{"formula": "Al4BaTe7", "sg": "Pmn2_1", "case": "gap: HSE06, wavelength: 450, thickness: 500", "xc": "r²SCAN+rVV10 with independent particles and HSE06's gap", "polarization-dependent absorption edge shift [eV]": 0.36, "optical absorption coefficient α at 450 nm [per μm]": 2.07, "photovoltaic efficiency limit for an absorber thickness of 500 nm [%]": 10.4, "ε∞ (IPA)": 7.06}
{"formula": "MnO", "sg": "R-3m", "xc": "r²SCAN+U", "calculated smallest direct gap [eV]": 2.13}
{"formula": "C2Na2Pd", "sg": "P-3m1", "xc": "hybrid DFT (HSE06)", "calculated smallest direct gap [eV]": 1.72, "lab value": "smallest direct gap 2.09 eV (powder, diffuse reflectance)"}
{"formula": "Ba2CCrO5", "sg": "Pmc2_1", "xc": "r²SCAN+U+rVV10", "formation enthalpy [eV/atom]": -2.49}
{"formula": "LiRbSe2Zn", "sg": "I-4m2", "xc": "HSEsol", "calculated VBM–CBM gap [eV]": 2.91}
{"formula": "Cr3Li2Ni9P7", "sg": "P-6", "xc": "DFT (PBEsol)", "remark": "the magnetic order is undecided", "net spin moment [μ_B/atom]": 0.00}
{"formula": "AgCs2I6Sb double perovskite", "case": "spin polarisation off", "xc": "DFT (r2SCAN)", "cell volume per atom [Å^3/atom]": 43.6}
{"formula": "Ag2O8Pd3", "sg": "Cm", "xc": "DFT (PBEsol)", "net spin moment [μ_B/atom]": 0.00}
{"formula": "BrSV", "sg": "Pmmn", "xc": "DFT (r2SCAN)", "remark": "the magnetic order is undecided", "maximum magnetic moment on an individual atom [μ_B]": 1.79, "spontaneous magnetization [T]": 0.33}
{"formula": "IrNaS2", "sg": "P-3m1", "xc": "DFT (r2SCAN)", "cell volume per atom [Å^3/atom]": 17.9}
{"formula": "Fe2O3", "sg": "P-1", "xc": "DFT (r2SCAN)", "theoretical density [g/cm^3]": 4.91, "ΔE vs. competing phases [meV atom⁻¹]": 72, "atomization energy per atom [eV/atom]": 5.19, "lab value": "Fe2O3 (R-3c): cohesive energy 2402 kJ/mol, or 4.979 eV per atom (atomisation enthalpy at 298 K, from tabulated formation and atomisation enthalpies, thermochemical cycle); Fe2O3 (haematite, R-3c): density 5.2 g/cm³"}
{"formula": "Pt3Sb2", "sg": "Ibam", "xc": "r²SCAN+D4", "theoretical density [g/cm^3]": 14.41, "ΔE vs. competing phases [meV atom⁻¹]": -19, "density of states at the Fermi energy [per eV per atom]": 0.24}
{"formula": "FeO8Re2", "sg": "C2/m", "xc": "hybrid DFT (HSE06)", "formation enthalpy [eV/atom]": -1.63}
{"formula": "NiFe2NbO6", "sg": "R3", "xc": "DFT (r2SCAN)", "cell volume per atom [Å^3/atom]": 10.5}
{"formula": "SrCo5Ga6", "sg": "P6/mmm", "xc": "DFT (r2SCAN)", "theoretical density [g/cm^3]": 7.14, "ΔE vs. competing phases [meV atom⁻¹]": 210, "atomization energy per atom [eV/atom]": 3.61, "density of states at the Fermi energy [per eV per atom]": 0.39}
{"formula": "Fe2CoIr", "sg": "Fm-3m", "xc": "DFT (r2SCAN)", "net spin moment [μ_B/atom]": 2.31}